Task: estimate the r²SCAN result for MgHgZn3Te5 [R3m].
Answer: energy of formation -0.57 eV per atom

Task: estimate the r2SCAN+D3(BJ) result for LiAlTe2 [P-3m1].
Answer: energy of formation -0.74 eV per atom

Experimentally, BiSI (Pnma) has a highest zone-centre phonon of 284 cm⁻¹ (film, Raman).
Task: estimate the MACE-MPA-0+D3(BJ) (machine-learned potential) result for BiSI [P21/m] (remark: doubtful: it relaxed to a cell whose proportions differ from the given one's by over 8%; without LO-TO splitting).
Answer: top optical phonon 261 cm⁻¹

Q: What does GGA-PBEsol give for RbNa2Sc3S6 [Cm] (remark: without LO-TO splitting)?
A: The top optical phonon is 342 cm⁻¹.

Task: estimate the PBEsol+DMFT result for Sc2RuIn [P4/mmm].
Answer: largest lasting moment of a d shell in the paramagnet 0.011 μB, largest instantaneous moment of a d shell 1.453 μB and mass enhancement of the quasiparticles 1.030

Task: estimate the r²SCAN result for TiTaW2 [Pmmm].
Answer: volume 16.4 Å³ per atom

In experiments on SbNS2Cl6 (Immm) at ambient pressure, the volume is 26.22 Å³/atom (diffraction).
Task: estimate the HSE06+D3 result for SbNS2Cl6 [Immm] (at a pressure of 1.5 GPa).
Answer: volume 24.4 Å³ per atom

When K3TaS4 (Pnma) is measured, the volume is 29.71 Å³/atom (293 K, diffraction).
Task: estimate the GGA-PBEsol result for K3TaS4 [P-43m].
Answer: volume 56.8 Å³ per atom

Q: What does r2SCAN+SOC give for Ga3PAsN [Imm2]?
A: The volume is 17.6 Å³ per atom.

Task: estimate the PET-MAD-S 1.6 (machine-learned potential) result for Sc4InAl2N7 [R3m].
Answer: elastic constant C44 132.3 GPa, Poisson's ratio (Hill average) 0.224, longitudinal speed of sound in a polycrystal 8.986 km/s, transverse speed of sound in a polycrystal 5.361 km/s and elastic Debye temperature 804.1 K

Q: What does PBEsol+D3(BJ) give for ordered Mg0.4Cd0.2Zn0.4Se [R3m]?
A: The energy of formation is -0.76 eV per atom.

Q: What does GGA-PBEsol give for La4Co3IrGe4 [I-42m]?
A: The energy of mixing from LaCoGe and LaIrGe in the P4/nmm structure is 5.277 meV/atom, the Poisson's ratio (Hill average) is 0.287, the longitudinal speed of sound in a polycrystal is 3.708 km/s, the transverse speed of sound in a polycrystal is 2.028 km/s and the elastic Debye temperature is 247.1 K.

Q: What does GGA-PBEsol give for Bi2TeO6 [Ccce]?
A: The transverse speed of sound in a polycrystal is 2.064 km/s and the elastic Debye temperature is 285.3 K.

Task: estimate the r2SCAN+rVV10 result for ordered Ga0.75Al0.25N [R3m] (uniaxial [11-20] strain of +1.6%).
Answer: energy relative to the unstrained cell 2.623 meV/atom and uniaxial stress, positive in tension 4.705 GPa

Q: What does HSEsol give for Mg2Bi2O7 [C2/m]?
A: The elastic Debye temperature is 281.3 K.

Q: What does RS-DDH give for ordered Cs1.5Na0.5Mo0.5W0.5O4 [P3m1] (under biaxial strain of -0.5% in the (0001) plane)?
A: The theoretical smallest direct gap is 7.932 eV.

Q: What does HISS give for GaAlTeSSe [P1]?
A: The volume is 26.2 Å³ per atom.

Experiment gives TiRu (Pm-3m) a band gap of 0 eV (B2, a metal, no gap).
Q: What does HSE12 give for CsCl-type TiRu?
A: The theoretical band gap is 0.00 eV.

Q: What does r²SCAN give for Cu3ZnN [Pm-3m]?
A: The density is 7.598 g/cm³, the mean distance to the nearest neighbour is 2.108 Å, the lattice constant a is 3.893 Å and the mean distance from the Cu site to its 2 nearest neighbours is 1.947 Å.

Task: estimate the HSE result for SnSi11 [Pmm2].
Answer: theoretical band gap 0.76 eV

Task: estimate the r2SCAN+D3(BJ) result for Hf3SSe4Te [P3m1] (uniaxial [11-20] strain of +0.5%) (remark: without LO-TO splitting).
Answer: top optical phonon 297 cm⁻¹

Q: What does GGA-PBEsol give for Zn2CdHgS3Se [Amm2] (+1.5% biaxial strain in the (100) plane)?
A: The volume is 23.1 Å³ per atom.

Q: What does WC give for TaW2B6 [R-3m] (uniaxial [11-20] strain of -0.5%)?
A: The density of states within about 0.2 eV of the Fermi level is 0.303 states/eV per atom.

Q: What does GGA-PBEsol give for YN2 [C2/c]?
A: The electron-phonon coupling constant λ is 0.639 and the electrons' mean free path at 300 K is 3.860 nm.